DFT results

compound  symmetry  system  functional  remark  formation energy per atom [eV atom⁻¹]  experiment
NaRhS2  No. 164  -  HSE06  -  -0.98  -
Cu4NiAl5  No. 123  -  PBEsol  -  -0.28  -
Zr5Se6Te4  No. 164  -  r²SCAN+rVV10  -  -1.36  -
Pt4Zr4CN  No. 12  -  optPBE-vdW  doubtful: it includes the strain energy of another functional's geometry  0.25  -
V2ZrPd4Ge2Si2  No. 71  -  PET-OMat-S (machine-learned potential)  -  -0.54  -
RbAgSiF6  P312  -  HSE06  -  -2.84  -
Zr2PtNiSi4  Cmc21  Cmc21 order with 50% unlike pairs  revTPSS  doubtful: it includes the strain energy of another functional's geometry  -0.59  -
Bi4S2SeTe3  Imm2  -  BEEF-vdW  -  -0.06  -
Ag2CO3  P21/m  -  PBEsol  -  -0.78  formation enthalpy -505.8 kJ/mol (powder, 298 K, standard thermochemical value)
NaInSnTe4  No. 82  -  MACE-MPA-0 (machine-learned potential)  -  -0.41  -
Cr2AlC  No. 160  -  RPA@PBEsol  doubtful: it includes the strain energy of another functional's geometry  -0.17  -
Zn5SnS5Se  No. 6  -  r2SCAN  doubtful: it includes the strain energy of another functional's geometry  -0.78  -
Sn4Si2TeSe  No. 187  -  PBEsol  -  -0.01  -
AuNi2InSb  No. 156  -  LDA  -  -0.19  -
Mg2Pd2Ga  No. 71  -  HSE06  doubtful: it includes the strain energy of another functional's geometry  -0.74  -
Ba2SrRuO6  No. 225  -  MS-PBEl  -  -2.06  -
Au3BrI2  No. 44  -  LDA  -  -0.10  -
GaAl2Sb3  No. 156  P3m1 atomic arrangement with 33% mixed pairs  HSE06  -  -0.26  -
Zr4Co7Ge6  No. 229  -  MACE-MPA-0 (machine-learned potential)  -  -0.60  -
NaInAs  No. 2  -  optB88-vdW  doubtful: it includes the strain energy of another functional's geometry  -0.35  -
Pd6NiIn2  No. 12  -  PET-OMat-S (machine-learned potential)  -  -0.32  -
Hg3Pb2S2Te3  Cm  -  PBEsol  -  -0.17  -
Tl4C2Te5Se  No. 5  -  HSE06  doubtful: it includes the strain energy of another functional's geometry  0.25  -
PdCu4Ag  No. 216  -  LDA  -  0.02  -